{"compound": "lanthanum oxyselenide", "space_group": "P-3m1, #164", "system": "+2.25% [0001] uniaxial strain", "expt.": "unstrained La2O2Se (P-3m1): a = 4.07, c = 7.124 Å (diffraction)", "method": "DFT-PBEsol", "lattice constant a [Å]": 4.020, "lattice constant c [Å]": 7.253, "volumetric mass density [g/cm3]": 6.359, "mean nearest-neighbour distance [Å]": 2.551, "shortest O nearest-neighbour distance [Å]": 2.408, "largest O–ligand distance in the first coordination shell [Å]": 2.427}
{"compound": "2H-tin disulfide", "expt.": "a = 3.65, c = 5.89 Å (CdI2 type), density = 4.5 g/cm³ (hexagonal)", "method": "PBE+D3(BJ)", "lattice constant a [Å]": 3.669, "lattice constant c [Å]": 5.791, "volumetric mass density [g/cm3]": 4.497, "mean nearest-neighbour distance [Å]": 2.583, "shortest S nearest-neighbour distance [Å]": 2.583, "largest S–ligand distance in the first coordination shell [Å]": 2.583}
{"compound": "brucite (MgH2O2)", "system": "under 3 GPa", "expt.": "MgH2O2 (brucite, P-3m1) at ambient pressure: a = 3.147, c = 4.769 Å; MgH2O2 (hexagonal, P-3m1) at ambient pressure: density = 2.36 g/cm³ (298 K)", "method": "r2SCAN+D3(BJ)", "lattice constant a [Å]": 3.088, "lattice constant c [Å]": 4.466, "volumetric mass density [g/cm3]": 2.626, "mean nearest-neighbour distance [Å]": 1.183, "shortest Mg nearest-neighbour distance [Å]": 2.062, "largest Mg–ligand distance in the first coordination shell [Å]": 2.062}
{"compound": "γ''-NbNi3", "space_group": "I4/mmm, #139", "expt.": "a = 3.624, c = 7.406 Å (γ'' (body-centred tetragonal))", "method": "DFT-PBEsol", "lattice constant a [Å]": 3.589, "lattice constant c [Å]": 7.389, "volumetric mass density [g/cm3]": 9.383, "mean nearest-neighbour distance [Å]": 2.538}
{"compound": "KZnAs", "space_group": "P6_3/mmc, #194", "system": "+1.5% [0001] uniaxial strain", "expt.": "unstrained KZnAs (P63/mmc): a = 4.23, c = 10.234 Å (diffraction)", "method": "DFT-PBEsol", "lattice constant a [Å]": 4.193, "lattice constant c [Å]": 10.32, "volumetric mass density [g/cm3]": 3.794, "mean nearest-neighbour distance [Å]": 2.793, "shortest As nearest-neighbour distance [Å]": 2.421, "largest As–ligand distance in the first coordination shell [Å]": 2.421}
{"compound": "half-Heusler niobium iron antimonide", "expt.": "a = 5.953 Å (polycrystal, X-ray diffraction)", "method": "DFT-PBEsol", "lattice constant a [Å]": 5.888, "volumetric mass density [g/cm3]": 8.803, "mean nearest-neighbour distance [Å]": 2.549, "average distance from Fe to its 8 nearest neighbors [Å]": 2.549}
{"compound": "ZrSiC2", "space_group": "P3m1, #156", "system": "-1.2% [11-20] uniaxial strain", "method": "DFT-r2SCAN", "lattice constant a [Å]": 3.374, "lattice constant c [Å]": 5.433, "volumetric mass density [g/cm3]": 4.475, "mean nearest-neighbour distance [Å]": 1.950, "shortest Si nearest-neighbour distance [Å]": 1.853, "largest Si–ligand distance in the first coordination shell [Å]": 2.023}
{"compound": "rock-salt zirconium carbide", "space_group": "Fm-3m, #225", "expt.": "a = 4.695 Å (NaCl (B1) type), density = 6.6 g/cm³ (cubic face-centered)", "method": "DFT-PBEsol", "lattice constant a [Å]": 4.672, "volumetric mass density [g/cm3]": 6.725, "mean nearest-neighbour distance [Å]": 2.336, "shortest C nearest-neighbour distance [Å]": 2.336, "largest C–ligand distance in the first coordination shell [Å]": 2.336}
{"compound": "indium(I) iodide", "space_group": "Cmcm, #63", "expt.": "a = 4.75, b = 12.76, c = 4.91 Å (diffraction, on the paper's own axes), density = 5310 kg/m³, or 5.31 g/cm³", "method": "DFT-PBEsol", "lattice constant a [Å]": 4.744, "cell parameter along the b axis [Å]": 12.46, "lattice constant c [Å]": 4.689, "volumetric mass density [g/cm3]": 5.792, "mean nearest-neighbour distance [Å]": 3.206, "shortest I nearest-neighbour distance [Å]": 3.206}
{"compound": "rutile zinc fluoride", "system": "under 16 GPa", "expt.": "ZnF2 (P42/mnm) at ambient pressure: a = 4.703, c = 3.134 Å (296 K); ZnF2 (tetragonal, P42/mnm) at ambient pressure: density = 4.84 g/cm³", "method": "DFT-PBEsol", "lattice constant a [Å]": 4.501, "lattice constant c [Å]": 3.075, "volumetric mass density [g/cm3]": 5.510, "mean nearest-neighbour distance [Å]": 1.926, "shortest F nearest-neighbour distance [Å]": 1.926, "largest F–ligand distance in the first coordination shell [Å]": 1.986}
{"compound": "HfZrTiN3", "space_group": "I4mm, #107", "method": "DFT-PBEsol", "lattice constant a [Å]": 3.141, "lattice constant c [Å]": 13.32, "volumetric mass density [g/cm3]": 9.089, "mean nearest-neighbour distance [Å]": 2.167}
{"compound": "TiAgAl2", "space_group": "P4/mmm, #123", "method": "DFT-PBEsol", "lattice constant a [Å]": 4.071, "lattice constant c [Å]": 3.792, "volumetric mass density [g/cm3]": 5.539, "mean nearest-neighbour distance [Å]": 2.782}
{"compound": "CaIn2", "space_group": "P6_3/mmc, #194", "expt.": "a = 4.895, c = 7.75 Å (CaIn2 type)", "method": "DFT-PBEsol", "lattice constant a [Å]": 4.858, "lattice constant c [Å]": 7.621, "volumetric mass density [g/cm3]": 5.750, "mean nearest-neighbour distance [Å]": 2.999}
{"compound": "alpha-LiAlO2", "space_group": "R-3m", "system": "at 3 GPa", "expt.": "LiAlO2 (R-3m) at ambient pressure: a = 2.799, c = 14.18 Å; LiAlO2 (α, R-3m) at ambient pressure: density = 3.41 g/cm³", "method": "DFT-PBEsol", "lattice constant a [Å]": 2.791, "lattice constant c [Å]": 14.06, "volumetric mass density [g/cm3]": 3.463, "mean nearest-neighbour distance [Å]": 1.952, "shortest O nearest-neighbour distance [Å]": 1.909, "largest O–ligand distance in the first coordination shell [Å]": 2.082}
{"compound": "bcc rubidium", "expt.": "a = 5.59 Å (bcc), density = 1532 kg/m³ (bcc, 293 K)", "method": "DFT-PBEsol", "lattice constant a [Å]": 5.567, "volumetric mass density [g/cm3]": 1.645, "mean nearest-neighbour distance [Å]": 4.821, "average distance from Rb to its 8 nearest neighbors [Å]": 4.821}
{"compound": "LiBaAs", "space_group": "P-6m2, #187", "system": "under 1 GPa", "method": "DFT-PBEsol", "lattice constant a [Å]": 4.464, "lattice constant c [Å]": 4.489, "volumetric mass density [g/cm3]": 4.699, "mean nearest-neighbour distance [Å]": 2.857, "shortest As nearest-neighbour distance [Å]": 2.577, "largest As–ligand distance in the first coordination shell [Å]": 2.577}
{"compound": "CaAl2Si2-type BaCd2As2", "expt.": "a = 4.492, c = 7.689 Å (powder X-ray diffraction)", "method": "DFT-PBEsol", "lattice constant a [Å]": 4.503, "lattice constant c [Å]": 7.607, "volumetric mass density [g/cm3]": 6.364, "mean nearest-neighbour distance [Å]": 2.838}
{"compound": "AlB2-type YB2", "space_group": "P6/mmm", "expt.": "a = 3.298, c = 3.843 Å (hexagonal), density = 5.07 g/cm³ (AlB2 type, calculated from lattice constants, X-ray density)", "method": "DFT-PBEsol", "lattice constant a [Å]": 3.273, "lattice constant c [Å]": 3.823, "volumetric mass density [g/cm3]": 5.173, "mean nearest-neighbour distance [Å]": 2.156}
{"compound": "SiGe", "space_group": "P-6m2, #187", "system": "+2.4% equibiaxial strain in (0001)", "method": "DFT-r2SCAN", "lattice constant a [Å]": 3.999, "lattice constant c [Å]": 6.417, "volumetric mass density [g/cm3]": 3.763, "mean nearest-neighbour distance [Å]": 2.405, "shortest Ge nearest-neighbour distance [Å]": 2.439, "largest Ge–ligand distance in the first coordination shell [Å]": 2.477}
{"compound": "antifluorite Mg2Sn", "space_group": "Fm-3m", "expt.": "a = 6.765 Å (antifluorite, 298 K), density = 3.53 g/cm³ (298 K)", "method": "DFT-r2SCAN", "lattice constant a [Å]": 6.761, "volumetric mass density [g/cm3]": 3.596, "mean nearest-neighbour distance [Å]": 2.928}
{"compound": "NaCl-type scandium monoselenide", "expt.": "a = 5.437 Å (diffraction)", "method": "DFT-PBEsol", "lattice constant a [Å]": 5.395, "volumetric mass density [g/cm3]": 5.243, "mean nearest-neighbour distance [Å]": 2.697, "shortest Se nearest-neighbour distance [Å]": 2.697, "largest Se–ligand distance in the first coordination shell [Å]": 2.697}
{"compound": "HfSiC2", "space_group": "P-4m2, #115", "system": "+1% equibiaxial strain in (001)", "method": "DFT-r2SCAN", "lattice constant a [Å]": 3.333, "lattice constant c [Å]": 4.750, "volumetric mass density [g/cm3]": 7.256, "mean nearest-neighbour distance [Å]": 2.005, "shortest Si nearest-neighbour distance [Å]": 1.959, "largest Si–ligand distance in the first coordination shell [Å]": 1.959}
{"compound": "SrGaSiH", "space_group": "P3m1", "system": "-2% biaxial strain in the (0001) plane", "expt.": "unstrained SrGaSiH (P3m1): a = 4.188, c = 5.003 Å (diffraction)", "method": "DFT-PBEsol", "lattice constant a [Å]": 4.066, "lattice constant c [Å]": 4.915, "volumetric mass density [g/cm3]": 4.399, "shortest Sr nearest-neighbour distance [Å]": 2.389, "largest Sr–ligand distance in the first coordination shell [Å]": 2.389, "(0001) out-of-plane strain [%]": 1.530}
{"compound": "zinc-blende AlP", "space_group": "F-43m", "system": "-1% uniaxial strain along [111]", "expt.": "unstrained AlP (F-43m): density = 2.42 g/cm³; unstrained AlP (zincblende, F-43m): a = 5.45 Å (298 K)", "method": "DFT-PBEsol", "lattice constant a [Å]": 5.466, "volumetric mass density [g/cm3]": 2.357, "mean nearest-neighbour distance [Å]": 2.360, "shortest Al nearest-neighbour distance [Å]": 2.360, "largest Al–ligand distance in the first coordination shell [Å]": 2.369, "mean lateral strain ε_lat [%]": 0.226}